Calculated properties

ZrO2 (space group P42/nmc), (100) surface, 10.7 Å film
functional: PBEsol
theoretical band gap: 3.45 eV
lab value: bulk ZrO2 (tetragonal, P42/nmc): band gap 5.8 eV

Hf4Zr2C5N (space group Pm)
functional: PBE
density of states within about 0.4 eV of the Fermi level: 0.159 states/eV per atom

AlAs5Ga6P2 (space group #160)
functional: r²SCAN
lattice constant a: 3.965 Å
lattice constant c: 67.96 Å

VOCl (vanadium(III) oxide chloride) (space group #59), neutral vanadium-site vacancy, under +1.5% of biaxial strain in the (001) plane, 24-atom cell
functional: B3LYP
theoretical widest gap near the Fermi level: 0.452 eV
theoretical gap between filled and empty levels: 0.000 eV
net spin moment of the cell: 11 μB
largest spin moment on one atom: 1.619 μB
lab value: undoped VOCl (orthorhombic layered oxyhalide (FeOCl type), Pmmn): band gap 2.0 eV (optical absorption)

Mn2As (dimanganese arsenide) (space group #129), (100)-oriented surface, 7.1 Å film
functional: PBEsol
surface energy: 1.63 J/m²

InGa2P3 (space group P3m1), neutral P vacancy (next to 1 Ga and 3 In), 24-atom cell
functional: PBE0
remark: doubtful
net spin moment of the cell: 0.500 μB
largest spin moment on one atom: 0.066 μB

ordered Cd0.8Zn0.2S (space group #8)
functional: PW91
mean electron effective mass: 0.13 electron masses

As5Ga6N (space group #157)
functional: mBJ
hole mass (harmonic mean over directions): 0.232 m_e

MoNbRuTi (space group #216), neutral Ti-on-Mo antisite, 32-atom cell
functional: PBEsol
density of states within about 0.4 eV of the Fermi level: 0.729 states/eV per atom

beta-lithium aluminide (110) (space group #227), 9.0 Å film
functional: PET-MAD-S 1.6 (machine-learned potential)
surface energy: 0.80 J/m²

ordered W0.5Mo0.5O3 (space group #31)
functional: r²SCAN0
theoretical smallest direct gap: 4.447 eV

C3GeSn4 (space group #160), neutral C interstitial, 32-atom cell, from the pure elements
functional: r²SCAN+SOC
remark: doubtful: it includes the strain energy of another functional's geometry
formation energy: 2.44 eV